Cr2NbO3 (P4/mmm) | r2SCAN | volume per atom 11 Å3/atom
Tl₃Se₂O₈ (#166) | r2SCAN+rVV10 | volume per atom 16 Å3/atom
Ta6C5Te (P-3m1) | r2SCAN | volume per atom 13 Å3/atom
GaMoTe3 (P3) | r2SCAN+D4 | volume per atom 29 Å3/atom
Hg₂AgBa₂RbSe₂S₂F₂ (#8) | r2SCAN+rVV10 | volume per atom 25 Å3/atom
GaZn₈LiSe₂S₈ (#6), without spin polarization | r2SCAN+rVV10 | volume per atom 20 Å3/atom
trisilicon tetranitride (#12) | r2SCAN | volume per atom 11 Å3/atom [measured: Si3N4 (P63/m): volume 10.39 Å³/atom (150 K, diffraction)]
Nb₄La₃C₇ (#71), without spin polarization | r2SCAN | volume per atom 16 Å3/atom